DFT results

Experiment gives MgWO4 (P2/c) a bulk modulus of 160 GPa (wolframite, powder, high-pressure x-ray diffraction). Calculations on wolframite-type MgWO4 [P2/c] with revPBE yield a bulk modulus of 121 GPa.
With r²SCAN, we obtain for rocksalt indium monotelluride a TO phonon at Γ of 81.9 cm⁻¹.
Calculations on infinite-layer LaNiO2 with r²SCAN+U yield a volume of 13.2 Å³ per atom.
Calculations on ZrSiS (zirconium silicon sulfide) [P4/nmm, no. 129] with GGA-PBEsol (remark: the same as without the splitting, since it is a metal in PBEsol) yield a highest phonon at Γ with LO-TO splitting of 363 cm⁻¹.
Calculations on Be (beryllium) [P6_3/mmc, no. 194] with r²SCANh (remark: without LO-TO splitting) yield a highest zone-center phonon of 720 cm⁻¹.
Calculations on vacancy-ordered double perovskite cesium tin(IV) bromide (on the r2SCAN+rVV10 structure) with r²SCAN0 yield a computed least direct gap of 3.29 eV.
With LAK, we obtain for SrCu2O2 [I41/amd] a volume of 15.3 Å³ per atom.
With GGA-PBEsol, we obtain for monoclinic double perovskite Sr2InNbO6 an electronic permittivity of 4.76.